Computed values

Zr3Se2S4 (P-1), (001) in-plane biaxial strain of +0.5% by HSE06@PBE → calculated lowest direct band-gap energy E_dir 2.173 eV
bulk Janus 3R-MoSSe, under uniaxial strain of -1% in the [11-20] direction by r²SCAN → calculated lowest direct band-gap energy E_dir 1.812 eV
scandium calcium hafnium oxide (Sc2CaHfO6) (R-3), pressure: 3 GPa by HSE → calculated lowest direct band-gap energy E_dir 6.309 eV
Zn3TeO6 (R3), -3.6% biaxial strain in the (0001) plane, other dimensions held by HSE06@PBE → calculated lowest direct band-gap energy E_dir 3.540 eV
Al3GaP2As2 (Pm) by HSE → calculated lowest direct band-gap energy E_dir 2.180 eV
2H-WSe2 (P63/mmc), +2% biaxial strain in the (0001) plane, other dimensions held by GFN1-xTB (tight binding) → calculated lowest direct band-gap energy E_dir 1.698 eV; vs experimental value: WSe2 (P63/mmc): smallest direct gap = 1.69 eV (as the energy of the A exciton, extrapolated to 0 K, by reflectance contrast spectroscopy, on a flake 20 nm thick)
rhombohedral perovskite potassium niobate by HSE06@PBE → calculated lowest direct band-gap energy E_dir 5.219 eV
Mo4Se3S5 (Cm), (100) in-plane biaxial strain of -3.6% by LDA → calculated lowest direct band-gap energy E_dir 1.107 eV
SiSe2 (silicon diselenide) (Ibam), (100) in-plane biaxial strain of -1.5% by HSE06@PBE → calculated lowest direct band-gap energy E_dir 2.598 eV
B20 osmium monosilicide by HSE06@PBE → calculated lowest direct band-gap energy E_dir 1.120 eV; vs experimental value: band gap = 0.34 eV (direct)
gallium aluminum oxide (GaAlO3) (R-3) by optB86b-vdW → calculated lowest direct band-gap energy E_dir 4.341 eV; vs experimental value: GaAlO3 (alloy, R-3c): band gap = 6.45 eV (film, XPS energy-loss onset)
Hf2GeSiO8 (I-4m2), lattice parameters set to Hf2SnSiO8 values by GGA-PBE → calculated lowest direct band-gap energy E_dir 4.010 eV